crystal & symmetry & system & method & cell volume per atom [Å3/atom] & experimental value \\
\hline
fcc Ir & - & +3.6% uniaxial strain along [001] & r²SCAN & 14 & unstrained Ir (Fm-3m): volume 14.15 Å³/atom (diffraction) \\
orthorhombic TaMo$_{3}$ & Cmmm & - & LAK & 17 & - \\
tetragonal Cd$_{2}$ZnSe$_{3}$ & I$\bar{4}$m2 & - & Stillinger-Weber (force field) & 26 & - \\
HfNb2N3 & I4/mmm & - & PBEsol & 11 & - \\
hexagonal La$_{2}$O$_{2}$S & - & at 4 GPa & PBEsol & 19 & La2O2S (P-3m1) at ambient pressure: volume 19.70 Å³/atom (diffraction) \\
hexagonal Ta$_{2}$MoN$_{3}$ & P$\bar{6}$ & - & rVV10 & 12 & - \\
hexagonal MoP & P$\bar{6}$m2 & at 8 GPa & PET-OMAD-S (machine-learned potential) & 14 & MoP (P-6m2) at ambient pressure: volume 14.35 Å³/atom (diffraction) \\
B2 RuAl & Pm-3m & - & WC & 13 & volume 13.39 Å³/atom (diffraction) \\
tetragonal ordered Ta$_{0.5}$Nb$_{0.5}$C & P4/mmm & - & LDA & 11 & - \\
tetragonal Ir$_{2}$CuAl & P4/mmm & - & PBEsol & 13 & - \\
cubic MoV$_{2}$ & Fd$\bar{3}$m & - & PBE & 14 & - \\
cubic WNb & Pm$\bar{3}$m & - & PET-OMAD-S (machine-learned potential) & 17 & - \\
trigonal InAl$_{2}$Sb$_{3}$ & P3m1 & - & PET-OMat-S (machine-learned potential) & 32 & - \\
zincblende GaSb & F$\bar{4}$3m & - & PBE+SOC & 30 & - \\
Ni3CdN & Pm-3m & +3% biaxial strain in the (001) plane & PBE & 12 & unstrained Ni3CdN (Pm-3m): volume 11.40 Å³/atom (diffraction) \\
Li2HI & P4/mmm & - & LDA & 19 & - \\
SrCaW2O8 & I-4 & - & PBEsol & 14 & - \\
cubic LuPd$_{3}$ & Pm$\bar{3}$m & - & PBEsol & 16 & volume 16.43 Å³/atom (diffraction) \\
cubic ZnTe & F$\bar{4}$3m & - & PET-OMat-S (machine-learned potential) & 30 & volume 28.22 Å³/atom (diffraction) \\
rhombohedral ScAu & R$\bar{3}$m & - & PBEsol & 19 & ScAu (Pm-3m): volume 19.14 Å³/atom (diffraction) \\
trigonal ordered HgS$_{0.5}$Se$_{0.5}$ & P3m1 & - & LDA & 26 & - \\
Al2PAs & R3m & - & LDA & 21 & - \\
alpha-GeTe & - & -2% biaxial strain in the (0001) plane & rSCAN & 28 & unstrained GeTe (Fm-3m): volume 27.27 Å³/atom (diffraction) \\
rhombohedral YOF & R$\bar{3}$m & - & PBEsol & 13 & volume 13.10 Å³/atom (diffraction) \\
fcc Pt & - & - & r²SCAN & 15 & volume 15.08 Å³/atom (diffraction) \\
layered LiRhO$_{2}$ & R$\bar{3}$m & +0.8% uniaxial strain along [11-20] & PBEsol & 9 & - \\
AlB2-type YB$_{2}$ & - & -1% uniaxial strain along [11-20] & LDA & 12 & unstrained YB2 (P6/mmm): volume 12.12 Å³/atom (diffraction) \\
KLiTe & P4/nmm & - & LDA & 28 & volume 30.12 Å³/atom (diffraction) \\
YPtSb & F-43m & at 1 GPa & PET-OMAD-S (machine-learned potential) & 23 & YPtSb (F-43m) at ambient pressure: volume 23.05 Å³/atom (diffraction) \\
trigonal Al$_{2}$GaN$_{3}$ & P$\bar{3}$m1 & - & BLYP & 9 & - \\
NaAu2 & Fd-3m & - & PBEsol & 20 & volume 20.16 Å³/atom (diffraction) \\
Nb3MoN4 & P-6m2 & - & SevenNet-0 (machine-learned potential) & 11 & - \\